Calculations on WNbGeSi3 in #8 with DFT (LDA) yield a mean density of states in a window of roughly ±0.2 eV centred on EF of 0.262 states/eV per atom.
With r2SCAN+SOC, we obtain for ThSi2-type YSi2 in #141 ((110) biaxial strain, ε = -1.5%) a mean density of states in a window of roughly ±0.2 eV centred on EF of 0.412 states/eV per atom, an energy relative to the unstrained structure of 4.596 meV per atom and an average in-plane normal stress (+ tensile, − compressive) of -2.702 GPa.
Calculations on Ta3Ru4Cu in #47 (+4.5% strain along the [001] axis, no transverse cell relaxation) with DFT-PBEsol yield a mean density of states in a window of roughly ±0.2 eV centred on EF of 0.345 states/eV per atom, an energy relative to the unstrained structure of 32.17 meV per atom and a uniaxial stress (+ tensile, − compressive) of 14.90 GPa.
Calculations on Co3Cu in P4/mmm with DFT-PBEsol yield a mean density of states in a window of roughly ±0.2 eV centred on EF of 1.107 states/eV per atom, a Fermi-surface average of vF of 2.806 10⁵ m/s, a spin polarization near the Fermi level of -72.03 % and a highest spin magnetic moment among all atomic sites of 1.601 μB.
With DFT-HSE06, we obtain for La2InSi2 in #71 a mean density of states in a window of roughly ±0.2 eV centred on EF of 0.484 states/eV per atom.
Calculations on MnSi2 in #123 with WC yield a mean density of states in a window of roughly ±0.2 eV centred on EF of 0.755 states/eV per atom, a Fermi-surface average of vF of 2.443 10⁵ m/s, a spin polarization near the Fermi level of -37.73 % and a highest spin magnetic moment among all atomic sites of 0.383 μB.
Calculations on Mn5Fe in P-62m (+1.12% shear strain between [11-20] and [1-100]) with LAK yield a mean density of states in a window of roughly ±0.2 eV centred on EF of 1.177 states/eV per atom.
Calculations on Cu in #225 (uniaxially strained by +1% along [110]) with DFT (LDA) yield a mean density of states in a window of roughly ±0.2 eV centred on EF of 0.277 states/eV per atom, a Fermi-surface average of vF of 11.54 10⁵ m/s, a direction-averaged ωp of 9.472 eV, a directionally averaged resistivity–mean free path product of 6.364 10⁻¹⁶ Ω m², an energy relative to the unstrained structure of 0.616 meV per atom and a uniaxial stress (+ tensile, − compressive) of 1.883 GPa. In experiments on unstrained Cu (Fm-3m), the plasma energy is 8.8 eV (Drude fit to optical data).
With DFT-HSE06, we obtain for HfFe5 in F-43m (at 5 GPa) a mean density of states in a window of roughly ±0.2 eV centred on EF of 0.176 states/eV per atom, a spin polarization near the Fermi level of 47.65 % and a highest spin magnetic moment among all atomic sites of 3.156 μB.
Calculations on LaIrSiC in P4/nmm with optB88-vdW yield a mean density of states in a window of roughly ±0.2 eV centred on EF of 0.179 states/eV per atom.
Calculations on NbVPt8 in #65 with WC yield a mean density of states in a window of roughly ±0.2 eV centred on EF of 1.028 states/eV per atom.
With TPSS, we obtain for PbSi3CGe3 in Amm2 (+0.75% biaxial strain in the (010) plane) a mean density of states in a window of roughly ±0.2 eV centred on EF of 0.264 states/eV per atom.